First-principles data

MnAuBi4 in No. 14 by DFT-r2SCAN => volume 27.8 Å³/atom
Li3Ca2PN4 in No. 12 by DFT-r2SCAN => volume 11.0 Å³/atom
β-SiC by r2SCAN+rVV10 => volume 10.3 Å³/atom; vs measured: volume 10.35 Å³/atom (diffraction)
Mg2V2C in No. 164 by DFT (LDA) => volume 14.3 Å³/atom
ThGeS4 in P21/c by r2SCAN+rVV10 => volume 24.7 Å³/atom
TlVO3 in No. 15 by DFT-r2SCAN => volume 18.0 Å³/atom
K4MgTe3 in P21 by r2SCAN+rVV10 => volume 38.9 Å³/atom
CaBi2Se4 in Imma by DFT-r2SCAN => volume 29.8 Å³/atom
YSiTe3 in No. 148 by r2SCAN+rVV10 => volume 33.1 Å³/atom
Hf3Os2AuBi in No. 139 by DFT-r2SCAN => volume 20.1 Å³/atom
HfRuIrIn in No. 216 by DFT-r2SCAN => volume 16.6 Å³/atom
RhTiVO6 in No. 4 by DFT-r2SCAN => volume 10.5 Å³/atom